{"formula": "Ba1 Cu2 P4", "sg": "Fddd", "xc": "HSEsol", "calculated E_g^dir [eV]": 1.093}
{"formula": "Ag2 C1 O3", "sg": "P2_1/m", "case": "-1.5% isotropic strain within the (010) plane", "xc": "hybrid DFT (HSE06)", "remark": "doubtful: it relaxed to a cell whose proportions differ from the given one's by over 8%", "calculated E_g^dir [eV]": 2.754, "strain energy per atom [meV/atom]": 1.211, "half-trace of the in-plane stress tensor (compression negative) [GPa]": -0.980}
{"formula": "Cs1 Li1 Se2 Zn1", "sg": "I-4m2", "xc": "DFT (r2SCAN)", "calculated E_g^dir [eV]": 2.519}
{"formula": "Ca3 S1 Te2", "sg": "I4/mmm", "xc": "MVS", "calculated E_g^dir [eV]": 2.493}
{"formula": "Ga1 In1 N2", "sg": "P-4m2", "xc": "hybrid DFT (HSE06)", "calculated E_g^dir [eV]": 1.380, "observed": "In0.5Ga0.5N (alloy, wurtzite, P63mc): band gap 1.75 eV (film, 295 K, optical absorption)"}
{"formula": "Cu2 Hg1 Se4 Si1", "sg": "I-42m", "case": "under biaxial strain of -4.5% in the (001) plane, other dimensions fixed", "xc": "hybrid DFT (HSE06)", "calculated E_g^dir [eV]": 1.412, "strain energy per atom [meV/atom]": 45.72, "half-trace of the in-plane stress tensor (compression negative) [GPa]": -7.946}
{"formula": "SiTe", "sg": "Cmc21", "case": "-3% biaxial strain in the (010) plane", "xc": "evGW@r2SCAN", "calculated E_g^dir [eV]": 1.090}
{"formula": "Br4 I2 K2 Li1 Sc1", "sg": "I4/m", "case": "+1.5% isotropic strain within the (110) plane", "xc": "hybrid DFT (HSE06)", "calculated E_g^dir [eV]": 4.156}
{"formula": "HfS3", "sg": "P21/m", "case": "+1% uniaxial strain along [100]", "xc": "DD-RSH-CAM", "calculated E_g^dir [eV]": 2.254, "observed": "HfS3 (monoclinic ZrSe3-type, P21/m): smallest direct gap 2.3 eV (nanostructure, UV-vis-NIR absorption)"}
{"formula": "Hg3ZnTe4", "sg": "Pm", "xc": "hybrid DFT (HSE06)", "calculated E_g^dir [eV]": 0.395}
{"formula": "CsLiPtF6", "sg": "P312", "xc": "DFT (r2SCAN)", "calculated E_g^dir [eV]": 3.360}
{"formula": "2H-WS2", "sg": "P6_3/mmc", "case": "pressure: 3 GPa", "xc": "GFN1-xTB (tight binding)", "calculated E_g^dir [eV]": 2.141, "observed": "WS2 (P63/mmc) at ambient pressure: smallest direct gap 2.0 eV (300 K, A exciton transition energy, exciton binding not added)"}
{"formula": "Sb1 Sc1 Sn1 Te4", "sg": "R3m", "case": "+1% strain applied along the [0001] axis", "xc": "SCAN+rVV10", "calculated E_g^dir [eV]": 0.493}
{"formula": "O2 S1", "sg": "Ima2", "xc": "ωB97X", "calculated E_g^dir [eV]": 10.30}
{"formula": "Bi1 I1 Na2 O6", "sg": "Fm-3m", "xc": "evGW0@r2SCAN", "calculated E_g^dir [eV]": 4.203}
{"formula": "Mg3 S1 Te2", "sg": "P-3m1", "case": "+2% isotropic strain within the (10-10) plane", "xc": "hybrid DFT (HSE06)", "calculated E_g^dir [eV]": 1.764, "strain energy per atom [meV/atom]": 6.346, "half-trace of the in-plane stress tensor (compression negative) [GPa]": 2.132}
{"formula": "F5 Fr2 Rh1", "sg": "P4/mmm", "case": "-1% isotropic strain within the (001) plane", "xc": "hybrid DFT (HSE06)", "calculated E_g^dir [eV]": 2.609, "largest local magnetic moment (spin contribution) [μB]": 0.002}
{"formula": "Br1 H4 I1 Li2 O2", "sg": "Pmm2", "case": "uniaxially strained by +1% along [001], zero transverse strain", "xc": "GW (G0W0 from r2SCAN)", "calculated E_g^dir [eV]": 6.460}
{"formula": "Be3 Cd1 S3 Se1", "sg": "Pmm2", "case": "-1.5% strain applied along the [100] axis", "xc": "DFT-PBEsol", "calculated E_g^dir [eV]": 2.570}
{"formula": "Ba1 C1 N2", "sg": "R-3m", "case": "under biaxial strain of +1% in the (0001) plane, other dimensions fixed", "xc": "evGW0@r2SCAN", "calculated E_g^dir [eV]": 5.740}
{"formula": "As1 B2 Sb1", "sg": "R3m", "xc": "TM", "calculated E_g^dir [eV]": 1.532}
{"formula": "Be1 Se2 Zn1", "sg": "P3m1", "case": "-4.5% strain applied along the [0001] axis", "xc": "OFR2", "calculated E_g^dir [eV]": 2.694}
{"formula": "Al2 S3", "sg": "C2/m", "xc": "PBEsol0", "calculated E_g^dir [eV]": 3.373, "observed": "Al2 S3 (α, P61): band gap 4.1 eV (300 K)"}
{"formula": "CrVO4-type AlPO4", "xc": "DD-r2SCANH", "calculated E_g^dir [eV]": 9.573}
{"formula": "Bi2 F1 Ga1 O4", "sg": "C2/m", "xc": "DFT (LDA)", "calculated E_g^dir [eV]": 2.260}
{"formula": "Mg2HgZn2S5", "sg": "R3m", "case": "on the lattice of Mg2HgZn2Se5", "xc": "hybrid DFT (HSE06)", "calculated E_g^dir [eV]": 1.718}
{"formula": "InGa3Te3Se", "sg": "P3m1", "xc": "HSE06+D3", "calculated E_g^dir [eV]": 1.300}
{"formula": "As1 Ga4 P3", "sg": "P3m1", "xc": "hybrid DFT (HSE06)", "calculated E_g^dir [eV]": 1.754}
{"formula": "Al3 As1 In1 P3", "sg": "Pmm2", "case": "-0.75% isotropic strain within the (001) plane", "xc": "hybrid DFT (HSE06)", "calculated E_g^dir [eV]": 2.244}
{"formula": "Cu2InGaS4", "sg": "I-4", "xc": "GW (G0W0 from PBEsol)", "calculated E_g^dir [eV]": 2.938}
{"formula": "SrBePH", "sg": "P3m1", "case": "on the lattice of CaBePH", "xc": "DFT-PBEsol", "calculated E_g^dir [eV]": 2.093}
{"formula": "S5 Se1 Zr3", "sg": "R3", "xc": "r2SCANh", "calculated E_g^dir [eV]": 2.137}